DFT results

When MoO3 (Pm) is calculated with r²SCAN+rVV10, the cell volume per atom is 12.8 Å³/atom. Experimentally, MoO3 (Pnma) has a volume of 12.69 Å³/atom (diffraction).

When RbKCu2F6 (P4/nbm) is calculated with r2SCAN meta-GGA, the mass density is 4.43 g/cm^3, the energy relative to competing phases is 0 meV/atom and the crystal binding energy relative to isolated atoms is 3.85 eV/atom.